G0W0 with spin-orbit coupling gives orthorhombic CsI₇ [No. 63] a theoretical band gap of 1.91 eV. r2SCAN (on a learned potential's structures, which DFT didn't relax again where its forces were small, with any size correction from that potential's own relaxations) predicts that monoclinic In₂Ti₂O₇ [No. 12] has a migration barrier for interstitial Cu along the easiest path of 0.257 eV. RPBE predicts that the (130) surface of orthorhombic SrRhSn₄ [No. 63] has a work function of 3.95 eV. DFT-r2SCAN predicts that tetragonal Ca₁₆Al₂₄Cr₃NbO₆₄ [No. 82] has a largest atomic moment of 0.07 μB, a magnetisation of 0.01 T, a size of the spin polarisation at Fermi level of 65 % and a lead of parallel spins over the best other order of 23 meV per magnetic atom. HSEsol gives Ag8Ga7BTe8S8 [P1] a theoretical band gap with spin-orbit coupling of 1.60 eV, a density of 5.66 g/cm³ and an energy above competing phases of 59 meV/atom. r2SCAN+rVV10 predicts that K3Ca2SbO6 [C2/m] has a formation energy of -2.33 eV/atom. a search for surface states (r2SCAN) predicts that monoclinic Cu₂CdSiTeSe₃ [No. 8] has a theoretical semilocal surface band gap of 0.69 eV. DFT-HSE06 predicts that tetragonal ordered CdTe₀.₂Se₀.₈ [No. 82] has a theoretical least direct gap of 1.49 eV and a theoretical band gap with spin-orbit coupling of 1.31 eV. In the lab, CdTe0.2Se0.8 (alloy, P63mc) shows a band gap of 1.56 eV (film, optical absorption).